{"compound": "SnSiO4", "space_group": "C2", "system": "+1.5% uniaxial strain along [010]", "method": "PBE", "strain energy [meV atom⁻¹]": 0.465, "stress along the uniaxial loading direction (positive for tension) [GPa]": 0.755}
{"compound": "Pb₂HfTiO₆", "space_group": "#225", "system": "+1.2% uniaxial deformation along [110]", "method": "r2SCAN", "strain energy [meV atom⁻¹]": 1.002, "stress along the uniaxial loading direction (positive for tension) [GPa]": 2.272}
{"compound": "cubic Li₃Bi", "method": "PET-OMat-S (machine-learned potential)", "volume per atom [Å³ per atom]": 19}
{"compound": "In₂Ga₈As₅Sb₅", "space_group": "#8", "system": "biaxial ε_∥ = -1%, (001) plane", "method": "r2SCAN", "calculated energy band gap [eV]": 0.0}
{"compound": "NiFeTiO₅", "space_group": "#38", "method": "HSE06", "max. atomic spin moment m_s [Bohr magnetons]": 2.073}
{"compound": "K₂ClBr", "space_group": "#166", "system": "biaxial ε_∥ = +2.25%, (0001) plane", "method": "PBE", "remark": "without LO-TO splitting", "highest phonon wavenumber at q = 0 (without LO–TO splitting) [cm⁻¹]": 138}
{"compound": "YTeCl", "space_group": "#186", "method": "GW (G₀W₀@PBEsol)", "calculated energy band gap [eV]": 2.4}
{"compound": "Ba₄InNbO₈", "space_group": "#12", "system": "pressurized to 12 GPa", "method": "r2SCAN", "largest In–ligand distance in the first coordination shell [Å]": 2.170, "volume change [%]": -8.378}
{"compound": "sarcopside-type Ni₃P₂O₈", "system": "pressurized to 3 GPa", "method": "HSE06", "max. atomic spin moment m_s [Bohr magnetons]": 1.750}
{"compound": "TiPtSiGe", "space_group": "Pmc21", "system": "+3% biaxial strain in the (001) plane", "method": "LAK", "mean density of states in a window of roughly ±0.2 eV centred on E_F [states/eV per atom]": 0.496, "strain energy [meV atom⁻¹]": 15.44, "mean in-plane stress σ_∥ (positive = tensile) [GPa]": 4.923}
{"compound": "Na2MnCl4", "space_group": "Pbam", "system": "spins alternating (010) planes", "method": "r2SCAN", "remark": "doubtful: it includes the strain energy of another functional's geometry", "energy referenced to the solution from a ferromagnetic initial guess [meV per Mn atom]": -0.62}
{"compound": "Y₃Sc₂GaN₆", "space_group": "#8", "method": "PBEsol", "formation energy [eV per atom]": -1.6}
{"compound": "perovskite BaZrS₃", "system": "biaxial ε_∥ = +3%, (010) plane", "method": "PBE0@PBE", "calculated minimum direct band gap [eV]": 2.704, "experiment": "unstrained BaZrS3 (Pnma): band gap = 1.92 eV (single crystal, 295 K, band-to-band photoluminescence)"}
{"compound": "C49-TiSi₂", "system": "-0.75% uniaxial deformation along [010]", "method": "PBEsol", "volume per atom [Å³ per atom]": 14, "experiment": "unstrained TiSi2 (Fddd): volume = 14.14 Å³/atom (diffraction)"}
{"compound": "SrPbHfTiO₆", "space_group": "#47", "method": "MACE-MPA-0 (machine-learned potential)", "softest optical mode frequency at q = 0 (negative if unstable) [cm⁻¹]": -240.9}
{"compound": "PtOS", "space_group": "#129", "method": "PBEsol", "volumetric mass density [g cm⁻³]": 10.86, "avg. NN distance r_NN [Å]": 2.267, "lattice constant a [Å]": 3.579, "length of lattice vector c [Å]": 5.807, "⟨d⟩ from the Pt site to its 4 NNs [Å]": 2.262}